Simulation summary

Task: estimate the DFT (PBEsol) result for CaTaNO2 (I4/mcm).
Answer: volume 12.0 Å³ per atom

Task: estimate the DFT (r2SCAN) result for IrPtNi3Al5 (P4mm).
Answer: volume 12.6 Å³ per atom

Q: What does rigid-ion Morse (force field) give for 2H-copper aluminum dioxide (P63/mmc)?
A: The volume is 9.8 Å³ per atom.
In experiments on it, the volume is 9.99 Å³/atom (diffraction).

Q: What does SevenNet-l3i5 (machine-learned potential) give for LaZn2In (Pmma)?
A: The volume is 22.5 Å³ per atom.